Experimentally, PdGa (P213) has a volume of 14.68 Å³/atom (295 K, diffraction). When PdGa (P213) is calculated with r2SCAN+D3, the cell volume per atom is 14.5 Å^3/atom.
In experiments on Y2O3 (Ia-3), the volume is 14.87 Å³/atom (diffraction). When C-type yttrium sesquioxide is calculated with rev-vdW-DF2, the cell volume per atom is 14.9 Å^3/atom.
In experiments on Rb2AgVS4 (Fddd), the volume is 28.16 Å³/atom (diffraction). When Rb2AgVS4 (Fddd) is calculated with AM05, the cell volume per atom is 28.8 Å^3/atom.
In experiments on NaF (Fm-3m), the volume is 12.49 Å³/atom (341 K, diffraction). When rock-salt sodium fluoride is calculated with BLYP, the cell volume per atom is 13.1 Å^3/atom.
Experimentally, NiF2 (P42/mnm) has a volume of 11.12 Å³/atom (diffraction). We ran vdW-DF3-opt2 on rutile NiF2 (P42/mnm) and found that its cell volume per atom is 11.1 Å^3/atom.
In experiments on Mg (P63/mmc), the volume is 23.79 Å³/atom (diffraction). When hexagonal close-packed elemental magnesium is calculated with PBE+D3, the cell volume per atom is 21.7 Å^3/atom.
In experiments on Mg3(PO4)2 (P21/c), the volume is 12.18 Å³/atom (diffraction). We ran revTPSS on farringtonite magnesium orthophosphate (P2₁/c) and found that its cell volume per atom is 12.4 Å^3/atom.
Experimentally, As4S3 (Pnma) has a volume of 26.28 Å³/atom (diffraction). We ran AM05 on dimorphite (tetraarsenic trisulfide) (Pnma) (remark: it relaxed far from the starting structure) and found that its cell volume per atom is 65.0 Å^3/atom.
We ran rev-vdW-DF2 on orthorhombic HgTlCl₃ (Pnma) and found that its cell volume per atom is 27.8 Å^3/atom.
Experimentally, Ti5Si3 (P63/mcm) has a volume of 15.57 Å³/atom (diffraction). We ran DFT-HSE06 on Mn5Si3-type pentatitanium trisilicide and found that its cell volume per atom is 15.2 Å^3/atom.
In the lab, LiF (Fm-3m) shows a volume of 8.17 Å³/atom (diffraction). We ran PET-MAD (a learned potential that was trained on r2SCAN), at its own relaxed structure and not DFT's on rock-salt lithium fluoride and found that its cell volume per atom is 8.0 Å^3/atom.
When FeAl2O4 (Fd-3m) is measured, the volume is 9.69 Å³/atom (diffraction). When cubic ferrous aluminate (FeAl₂O₄) (Fd-3m) is calculated with optB88-vdW, the cell volume per atom is 9.8 Å^3/atom.
Measurements on BaLiB9O15 (R-3c) find a volume of 11.37 Å³/atom (293 K, diffraction). We ran optB86b-vdW on rhombohedral BaLiB₉O₁₅ (R-3c) and found that its cell volume per atom is 11.5 Å^3/atom.
Experiment gives In2Li2SiSe6 (Cc) a volume of 25.07 Å³/atom (296 K, diffraction). We ran PBE0 on monoclinic In₂Li₂SiSe₆ (Cc) and found that its cell volume per atom is 25.9 Å^3/atom.
Experimentally, PbS (Fm-3m) has a volume of 25.98 Å³/atom (200 K, diffraction). When galena (lead monosulfide) is calculated with HSE06+D3, the cell volume per atom is 25.3 Å^3/atom.
Measurements on La3Se4 (I-43d) find a volume of 26.56 Å³/atom (diffraction). We ran LAK on Th3P4-type La₃Se₄ and found that its cell volume per atom is 28.3 Å^3/atom.
When CdP4 (P21/c) is measured, the volume is 20.67 Å³/atom (diffraction). When monoclinic cadmium tetraphosphide (CdP₄) (P2₁/c) is calculated with AM05, the cell volume per atom is 20.2 Å^3/atom.
Measurements on InNaTe2 (I4/mcm) find a volume of 31.53 Å³/atom (diffraction). When tetragonal InNaTe₂ (I4/mcm) is calculated with vdW-DF3-opt2, the cell volume per atom is 30.6 Å^3/atom.
Experiment gives LiOH (P4/nmm) a volume of 9.08 Å³/atom (diffraction). We ran vdW-DF3-opt2 on tetragonal anhydrous lithium hydroxide (LiOH) (P4/nmm) and found that its cell volume per atom is 8.8 Å^3/atom.
Measurements on YRh (Pm-3m) find a volume of 19.77 Å³/atom (diffraction). When B2 YRh (Pm-3m) is calculated with BEEF-vdW, the cell volume per atom is 20.5 Å^3/atom.
We ran DFT-r2SCAN on spinel CdTm₂S₄ and found that its cell volume per atom is 24.5 Å^3/atom.
When monoclinic chromium tetraphosphide (CrP₄) (C2/c) is calculated with DFT-r2SCAN, the cell volume per atom is 15.5 Å^3/atom.
In the lab, Fe2SiO4 (Pnma) shows a volume of 10.97 Å³/atom (293 K, diffraction). We ran r2SCAN+rVV10 on Fe2SiO4 (Pnma) and found that its cell volume per atom is 10.7 Å^3/atom.
Experimentally, AlLiSi2O6 (C2/c) has a volume of 9.72 Å³/atom (diffraction). We ran BEEF-vdW on spodumene (AlLiSi₂O₆) and found that its cell volume per atom is 10.1 Å^3/atom.